DFT results

Pd (space group Fm-3m) by r2SCAN => energy of formation 0.00 eV per atom
Ba$_{2}$MnO$_{6}$Ti (01-12) surface (space group R-3m), on: cation by r²SCAN+U (remark: with the H2O split) => adsorption energy of H2O on a metal or metalloid ion -1.64 eV, adsorption energy of H2O on a metal or metalloid ion less that of NH3 -0.57 eV
GaN$_{2}$Zr$_{4}$ (space group P6$_{3}$/mmc) by PBEsol (remark: the magnetic order is undecided) => largest atomic moment 0.06 μB, magnetisation 0.04 T, size of the spin polarisation at Fermi level 25 %
TiO (space group P-62m) by r²SCAN+rVV10 => net moment 0.00 μB per atom
Na$_{5}$O$_{4}$Y (space group Pbca) by HSEsol => calculated band gap 3.88 eV
O$_{24}$Sc$_{7}$V$_{9}$ (111) surface (space group P1) by r²SCAN+U+rVV10 => surface energy 1.33 J/m²
Nb$_{7}$O$_{48}$Pb$_{16}$SbTi$_{4}$Zn$_{4}$ (021) surface (space group Cm) by r2SCAN (remark: perhaps lowered by a distortion) => surface energy 0.91 J/m²
Sr2MgAl3 (space group Cm) by r2SCAN => bulk modulus 40 GPa
O$_{2}$Si (space group I-42d), interstitial O (O$_{i}$) by r2SCAN => binding energy of one added O atom -1.88 eV, volume that one added O atom takes up 32.2 Å³, change of the cell's net moment with one O atom added 0.00 μB
C$_{6}$TaTi$_{5}$ (space group C2/m), neutral C vacancy (V$_{C}$) by r2SCAN => change of the net moment by a vacancy 0.00 μB
Nd1 Ni2 Si2 (space group I4/mmm) by r2SCAN => volume 15.6 Å³ per atom [measured: volume = 15.53 Å³/atom (diffraction)]
Bi$_{6}$FeNb$_{3}$O$_{18}$ (space group P1) by r2SCAN => density 8.13 g/cm³, energy above competing phases 1 meV/atom, cohesive energy 5.15 eV/atom